Simulation summary

* InGa2B2N5 (I-4m2): PBE+D3(BJ) volume per atom 9.7 Å^3/atom
* Ge3TiO8 (C2/m): PBE volume per atom 10.0 Å^3/atom
* MnRh (Pm-3m), biaxially strained by +2% in the (001) plane: PBEsol volume per atom 13.6 Å^3/atom; vs lab value: unstrained MnRh (Pm-3m): volume 14.20 Å³/atom (diffraction)
* Zr3Ti3Hg2 (R32), biaxially strained by +2% in the (10-10) plane: LDA volume per atom 18.9 Å^3/atom